Q: What does HISS give for the (11-20) surface of Li4SrAs2 (space group R-3m) (6.6 Å film)?
A: The calculated band gap is 1.29 eV.

Task: estimate the r2SCAN meta-GGA result for the (10-10) surface of Ti3Ni3GeSi2 (space group P-62m) (10.5 Å film).
Answer: calculated band gap 0.00 eV

Q: What does HSE06 hybrid DFT give for a (100) film of LaPdGaAl2 (about 9 Å thick ({100} on the underlying tetragonal axes))?
A: The calculated band gap is 0.00 eV.

Q: What does HSE06 hybrid DFT give for the (10-10) surface of CsKNa2Te2 (space group P-3m1) (18.5 Å film)?
A: The calculated band gap is 2.00 eV.

Task: estimate the revPBE0 result for MgHgGa2Al2S6Se2 (space group P1).
Answer: calculated band gap 3.64 eV

Q: What does r2SCAN meta-GGA give for the (010) surface of URuB4 (space group Cmmm) (14.0 Å film)?
A: The calculated band gap is 0.00 eV.

Q: What does DFT (PBEsol) give for a (101) surface slab of Ba4CaZn (about 8 Å thick (on the ordered crystal's own axes), with Sr for the outermost Ba)?
A: The calculated band gap is 0.00 eV.

Task: estimate the HSE06 hybrid DFT result for the (110) surface of Zr4MnRh3 (space group P4/mmm) (9.1 Å film).
Answer: calculated band gap 0.00 eV

Task: estimate the DFT-LDA result for perovskite YGaO3 (space group Pnma).
Answer: calculated band gap 3.93 eV

Task: estimate the HISS result for MoMnFeGa (space group F-43m) (remark: doubtful).
Answer: calculated band gap 0.39 eV

Task: estimate the HISS result for the (110) surface of Sc4NiCu3 (space group P4/mmm) (4.5 Å film).
Answer: calculated band gap 0.00 eV

Task: estimate the HISS result for Mg2GeSiN4 (space group Pmn2_1).
Answer: calculated band gap 4.95 eV

Q: What does HSE06 hybrid DFT give for the (001) surface of Li3Ba2NbN4 (space group C2/c) (19.1 Å film)?
A: The calculated band gap is 2.38 eV.

Task: estimate the r²SCAN+SOC result for the (010) surface of Na6MgSn2 (space group C2/m) (10.9 Å film).
Answer: calculated band gap 0.00 eV

Task: estimate the non-SCC DFTB+LJ (tight binding) result for a free-standing 2D crystal of C (space group P6/mmm) (1 layer).
Answer: calculated band gap 0.00 eV
Experiment gives C (graphene) a band gap of 0.5 eV (monolayer, film, epitaxial layer periodically bonded to SiC substrate, grown at 1360 C; not free-standing graphene, angle-resolved photoemission).

Task: estimate the DFT (PBEsol) result for Cu2GaBSe2S2 (space group Ama2).
Answer: calculated band gap 0.00 eV

Q: What does r2SCAN meta-GGA give for the (110) surface of ZrNH (space group F-43m) (3.5 Å film)?
A: The calculated band gap is 2.86 eV.

Task: estimate the HSEsol result for the (10-10) surface of Cd3SSe2 (space group P63mc) (11.0 Å film).
Answer: calculated band gap 1.96 eV

Task: estimate the HSE06 hybrid DFT result for V5FeC2 (space group Pmn2_1).
Answer: calculated band gap 0.00 eV

Task: estimate the HSE12s result for the (100) surface of Au3Cu (space group Pmmn) (11.6 Å film).
Answer: calculated band gap 0.00 eV
Experiment gives bulk Au3Cu (ordered L1_2, Pm-3m) a band gap of 0 eV (metallic, no gap).

Q: What does rVV10 give for W2Pt4Ni3 (space group C2/m)?
A: The calculated band gap is 0.00 eV.

Q: What does SG4 give for rocksalt SrPo?
A: The calculated band gap is 1.43 eV.

Q: What does DFT (PBEsol) give for Ga4NPAs2 (space group I-42m)?
A: The calculated band gap is 0.17 eV.

Q: What does HSE06 hybrid DFT give for Ta3NbSe3S3 (space group Pm)?
A: The calculated band gap is 0.00 eV.

Q: What does HSE06 hybrid DFT give for Fe5Co3 (space group Im-3m)?
A: The calculated band gap is 0.00 eV.

Task: estimate the HSE06 hybrid DFT result for the (111) surface of Ir6Al2B (space group Fm-3m) (9.1 Å film).
Answer: calculated band gap 0.00 eV

Task: estimate the DFT-LDA result for the (010) surface of InGa4As4Sb (space group Cm) (8.2 Å film).
Answer: calculated band gap 1.01 eV

Q: What does HSE06 hybrid DFT give for the (10-10) surface of ScAgSe2 (space group P-3m1) (6.7 Å film)?
A: The calculated band gap is 2.31 eV.

Q: What does HSEsol give for CaZnOS (space group P6_3mc)?
A: The calculated band gap is 3.83 eV.
In experiments on it, the optical gap is 4.5 eV (the peak of the host exciton's band, not its onset, at 10 K, by luminescence excitation spectroscopy, on a powder).

Task: estimate the HSE06 hybrid DFT result for the (001) surface of Cr4Ni (space group Fmmm) (9.9 Å film).
Answer: calculated band gap 0.00 eV

Q: What does DD-r²SCANH give for Pb2HgO2Cl2 (space group C2/m)?
A: The calculated band gap is 3.94 eV.

Task: estimate the LDA (VWN) result for the (110) surface of Ti3Ge (space group Cmcm) (10.0 Å film).
Answer: calculated band gap 0.00 eV